DFT results

GGA-PBEsol run on AgCeO (#129) finished: elastic constant C13 = 51.26 GPa, elastic constant C33 = 108.5 GPa, elastic constant C44 = 20.94 GPa, largest spin moment on one atom = 0.598 μB, Poisson's ratio (Hill average) = 0.307, longitudinal speed of sound in a polycrystal = 3.868 km/s
TM run on GaN2Sc (#166) finished: calculated smallest direct gap = 2.857 eV
r²SCAN+SOC run on TaTiV2N4 (Pmm2) finished: formation energy = -1.4 eV/atom
r²SCAN+D3(BJ) run on Cl2HfI4Rb2 (#12) finished: volume = 37 Å³/atom
HSE06 hybrid DFT run on CaGe2YZn2 (#164) finished: elastic constant C33 = 73.79 GPa, elastic constant C44 = 38.26 GPa, Poisson's ratio (Hill average) = 0.219, longitudinal speed of sound in a polycrystal = 4.841 km/s, transverse speed of sound in a polycrystal = 2.904 km/s, elastic Debye temperature = 345.5 K
HSE06 hybrid DFT run on YNbO4 (C2/m) finished: mean electron effective mass = 1.15 m_e
r²SCAN-L run on LuCoIrGe2 (I-4m2) finished: volume = 16 Å³/atom
r2SCAN meta-GGA run on In3Na3S5Se (#157) finished: mean electronic relative permittivity = 5.542, long-wavelength refractive index (mean over directions) = 2.354, birefringence (extraordinary less ordinary index) = -0.330
HSE06 hybrid DFT run on BBe2F2O3Rb (#155) finished: calculated smallest direct gap = 7.744 eV; vs experimental value: optical gap = 8.18 eV (UV absorption edge)
SevenNet-0 (machine-learned potential) run on Cu3Ir4 (#146) finished: shear modulus (Hill average) = 47.15 GPa, Young's modulus (Hill average) = 132.1 GPa, elastic constant C11 = 310.2 GPa, elastic constant C12 = 196.6 GPa, elastic constant C13 = 171.6 GPa, elastic constant C33 = 294.9 GPa
HSE12s run on Hf3N4V (#187), using the Hf3NbN4 cell parameters finished: density of states within about 0.2 eV of the Fermi level = 0.404 states/eV per atom
PET-MAD-S 1.6+D3(BJ) (machine-learned potential) run on Rb4SSe (#123), (001)-plane biaxial strain: -0.5% finished: energy relative to the unstrained cell = 0.197 meV/atom, mean in-plane stress, positive in tension = -0.163 GPa
r2SCAN meta-GGA run on rhombohedral GaLaO3 (#167), [0001] axis strained uniaxially by -1% finished: lattice constant a = 5.553 Å, lattice constant c = 13.22 Å, density = 7.242 g/cm³, mean distance to the nearest neighbour = 2.066 Å, shortest distance from Ga to its first shell of neighbours = 1.977 Å, longest distance from Ga to its first shell of neighbours = 1.977 Å; vs experimental value: unstrained GaLaO3 (R-3c): a = 5.543, c = 13.433 Å (diffraction); unstrained GaLaO3 (perovskite, Pnma): density = 7.208 g/cm³ (from unit-cell volume)
HSEsol run on AuInZr (#216) finished: calculated smallest direct gap = 0.896 eV
r²SCAN+D3(BJ)-ATM run on Ca2S4Th (#65), [001] axis strained uniaxially by -3% finished: calculated smallest direct gap = 2.960 eV
DD-PBE0 run on InAl3As2Sb2 (R3m), at 6 GPa finished: calculated smallest direct gap = 1.290 eV